Q: What does PET-OMat-S+D3(BJ) (machine-learned potential) give for In3Al3AsP2Bi3 (Cm)?
A: The volume is 29 Å3/atom.

Q: What does PBE give for monoclinic Al2TaNbO8 (Cm)?
A: The volume is 12 Å3/atom.

Task: estimate the PBEsol result for tetragonal bismuth oxyselenide (Bi2O2Se) (I4/mmm).
Answer: volume 18 Å3/atom
Experiment gives Bi2O2Se (I4/mmm) a volume of 18.49 Å³/atom (diffraction).

Q: What does SevenNet-0 (machine-learned potential) give for tetragonal RuCoGaAl (P4mm)?
A: The volume is 13 Å3/atom.

Task: estimate the LDA result for orthorhombic Sr2Bi2O4BrCl (Amm2).
Answer: volume 20 Å3/atom

Q: What does rev-vdW-DF2 give for W3MoS5Se3 (Pm)?
A: The volume is 19 Å3/atom.

Q: What does LDA give for orthorhombic Al4P3As (Amm2)?
A: The volume is 21 Å3/atom.

Q: What does EAM (force field) give for L12 Ag3Mg?
A: The volume is 18 Å3/atom.
In experiments on it, the volume is 17.34 Å³/atom (diffraction).

Task: estimate the PET-OMat-S (machine-learned potential) result for trigonal SnC3Si12 (P3m1).
Answer: volume 17 Å3/atom

Q: What does PBEsol give for cubic iron (Fe) (Fm-3m) (remark: doubtful)?
A: The volume is 10 Å3/atom.
Measurements on it find a volume of 11.58 Å³/atom (diffraction).

Task: estimate the MACE-MPA-0 (machine-learned potential) result for trigonal Pd3CuSn4 (P-3m1).
Answer: volume 20 Å3/atom

Task: estimate the SevenNet-l3i5 (machine-learned potential) result for orthorhombic SrCaNbTiO6 (Pmmm).
Answer: volume 13 Å3/atom